DFT results

- CdSeO₄ in Cmcm, no. 63: a hybrid's calculation of manganese's light (HSE06 ΔSCF on r2SCAN+U's structure, scaled to measurement) energy of Mn²⁺'s emission 2.41 eV
- tetra-auricupride (CuAu): GGA-PBE volume 15 Å³/atom; vs measured: volume 14.39 Å³/atom (diffraction)